Calculations on NaLiBr2 [P4/mmm] (on the lattice of NaLiCl2) with GW (G₀W₀@PBE) yield a calculated band gap of 7.63 eV.
Calculations on GeBi4Te7 [P-3m1] with LDA yield a calculated band gap of 0.40 eV. When GeBi4Te7 (P-3m1) is measured, the band gap is 0.22 eV (0 K).
With PBEsol, we obtain for orthorhombic AgInAsCl [I212121] (-0.5% biaxial strain in the (001) plane) (remark: doubtful: the gap is so narrow that the bands may be crossed or inverted) a calculated band gap of 0.09 eV.
With GW (G₀W₀@PBE), we obtain for tetragonal PbTiO3 [P4mm] a calculated band gap of 3.37 eV.
With PBE0@PBE, we obtain for carobbiite (KF) (+0.8% biaxial strain in the (001) plane) a calculated band gap of 9.10 eV. In the lab, unstrained KF (rocksalt, Fm-3m) shows a band gap of 10.7 eV.
With TPSS, we obtain for tetragonal TiRuPtAl [P4mm] a calculated band gap of 0.00 eV.
With rev-vdW-DF2, we obtain for tetragonal Zn2STe [P-4m2] a calculated band gap of 0.71 eV. When ZnS0.5Te0.5 (alloy) is measured, the band gap is 2.36 eV.
Calculations on tetragonal HfZrSi2O8 [I-4m2] (-2.4% uniaxial strain along [100]) with HSE06@PBE yield a calculated band gap of 7.06 eV.
Calculations on hexagonal Mn2SnSi [P-6m2] with LDA yield a calculated band gap of 0.00 eV.
With PBEsol, we obtain for rhombohedral SnSi6Ge7 [R3] (+0.8% biaxial strain in the (0001) plane) a calculated band gap of 0.43 eV.
With RPBE, we obtain for tetragonal Mg4AlNbO8 [I-4] (+2.25% shear strain between [001] and [100]) a calculated band gap of 3.67 eV.
With PBE0, we obtain for Sn2Ge3Si3 [Cm] (-0.8% uniaxial strain along [001]) a calculated band gap of 0.00 eV.
Calculations on cubic CdAl2Te4 [Fd-3m] with PBEsol+D3(BJ) yield a calculated band gap of 0.53 eV.
With PBEsol, we obtain for Ti3AlGe [Pm-3m] a calculated band gap of 0.00 eV.
With HSE06@PBE, we obtain for tetragonal Mg2TlInH6 [P4/mmm] (+1.2% biaxial strain in the (100) plane) a calculated band gap of 0.60 eV.
With PBEsol, we obtain for cubic Mn3Ge [Pm-3m] a calculated band gap of 0.00 eV. As measured, Mn3Ge (phase not stated) has a band gap of 0 eV (a metal, no gap).
Calculations on orthorhombic Al7PAs6 [Imm2] (+1% biaxial strain in the (001) plane, other dimensions held) with HSE06@PBE (remark: doubtful: the k-mesh, or the interpolation on it, may be too coarse) yield a calculated band gap of 2.11 eV.
With LDA, we obtain for monoclinic SnGe2 [C2/m] (+1% biaxial strain in the (001) plane) a calculated band gap of 0.00 eV.
Calculations on trigonal In2Al4NSb5 [P3m1] (at 4.5 GPa) with LDA yield a calculated band gap of 0.00 eV.
Calculations on norsethite BaMgC2O6 [R-3m] (+0.75% biaxial strain in the (10-10) plane) with HSE06@PBE yield a calculated band gap of 6.16 eV.
Calculations on rhombohedral Ba4HfO6 [R-3c] with PW91 yield a calculated band gap of 3.06 eV.
Calculations on orthorhombic SiSn [Pmma] with LAK yield a calculated band gap of 0.00 eV.
Calculations on tetragonal Ba2SnTiO6 [P4/mmm] (started as P4/mmm) with HSE06 yield a calculated band gap of 3.74 eV.
With PW91, we obtain for SiGe [P63mc] (-1.5% biaxial strain in the (11-20) plane) (remark: doubtful: so small a gap may close between the k-points) a calculated band gap of 0.06 eV. Measurements on Si0.5Ge0.5 (alloy, amorphous) find an optical gap of 1.45 eV (film, hydrogenated a-Si,Ge:H, about 50 at.% Ge, glow discharge, Tauc plot).
Calculations on Zn6SSe4Te [P3m1] with PBE yield a calculated band gap of 0.34 eV.
Calculations on tetragonal PbSi4Ge5 [I-4m2] (+2% biaxial strain in the (001) plane, other dimensions held) with GFN1-xTB (tight binding) yield a calculated band gap of 0.16 eV.
Calculations on orthorhombic TaTi3Si4 [Pmmm] (+1.6% biaxial strain in the (001) plane) with SCAN yield a calculated band gap of 0.00 eV.
With PW91, we obtain for Si2N2O [Imm2] a calculated band gap of 4.73 eV.
Calculations on orthorhombic Cd2HgSTe2 [Imm2] with r²SCAN yield a calculated band gap of 0.47 eV.
Calculations on trigonal LaScO3 [P3m1] with GW (G₀W₀@PBE) yield a calculated band gap of 5.40 eV. As measured, LaScO3 (Pnma) has a band gap of 6.0 eV (onset of optical conductivity).
Calculations on defect chalcopyrite ZnIn2Se4 with PBE yield a calculated band gap of 1.03 eV. In the lab, ZnIn2Se4 (I-4) shows a band gap of 1.82 eV (defect chalcopyrite, photoelectric).
Calculations on NbWCo6 [P-6m2] with LDA yield a calculated band gap of 0.00 eV.